DFT results

* Al4AsBi3 (R3m): SevenNet-l3i5 (machine-learned potential) lowest optical phonon at the zone centre (negative if imaginary) 25.60 cm⁻¹
* AlGaMgO4 (Imma): DFT-r2SCAN volume 10 Å³/atom
* HgMgTe2 (Pmn21): DFT-PBEsol (remark: doubtful) static dielectric constant 14
* HfO4Sn (I41/amd): DFT-r2SCAN mean electronic relative permittivity 4.430, long-wavelength refractive index (mean over directions) 2.105, birefringence (extraordinary less ordinary index) 0.179
* Ni6In5Sn (R32): DFT-PBEsol density of states within about 0.4 eV of the Fermi level 0.545 states/eV per atom
* InTaV (Imma): r2SCAN+SOC volume 17 Å³/atom
* CsC2O2 (C2/m), -2.4% uniaxial strain along [010]: N12-SX calculated smallest direct gap 4.319 eV
* wurtzite BeO (P63mc), +3.6% shear strain between [0001] and [1-100]: PET-OMAD-S (machine-learned potential) energy relative to the unstrained cell 3.499 meV/atom, shear stress 4.563 GPa
* strontium hafnium selenide (SrHfSe3) (P-1), cell parameters taken from BaHfSe3: DD-r2SCANH calculated band gap 1.5 eV
* Cd4MgSe2Te3 (R3m): DFT (LDA) formation energy -0.5 eV/atom
* Al2PSb (R3m): LC-ωPBE calculated band gap 5.4 eV
* chalcopyrite silver selenogallate (I-42d), at 6 gigapascals: B3PW91 volume 23 Å³/atom [expt.: AgGaSe2 (I-42d) at ambient pressure: volume = 24.26 Å³/atom (diffraction)]
* ruthenia (RuO2) (P42/mnm), +1.5% (110) biaxial strain: DFT-PBEsol volume 11 Å³/atom [expt.: unstrained RuO2 (P42/mnm): volume = 10.45 Å³/atom (diffraction)]
* GeNiSi (Pmn21): DFT-HSE06 lowest optical phonon at the zone centre (negative if imaginary) 72.88 cm⁻¹
* gallium(III) antimonide (GaSb): DFT-HSE06 calculated band gap 0.8 eV [expt.: band gap = 0.67 eV (298 K)]
* FHOZn (Cm): TASK calculated band gap 5.3 eV [expt.: FHOZn (Pna21): optical gap = 3.25 eV (298 K, indirect transition assumed in Tauc analysis, UV-Vis Tauc plot)]